DFT results

As measured, KCl (Fm-3m) has a volume of 31.08 Å³/atom (298 K, diffraction). Calculations on KCl (potassium chloride) with PBEsol yield a volume of 30.5 Å³/atom.
Calculations on PtCu3 [Pmmm] with PBEsol yield a volume of 12.4 Å³/atom.
Measurements on unstrained BaTe (Fm-3m) find a volume of 42.62 Å³/atom (diffraction). Calculations on rock-salt barium telluride (uniaxial strain ε = +1.5% along [001]) with r2SCAN yield a volume of 44.7 Å³/atom.
Calculations on ordered Mg2Si0.5Ge0.5 [P4/mmm, no. 123] with PET-OMAD-S (machine-learned potential) yield a volume of 21.2 Å³/atom.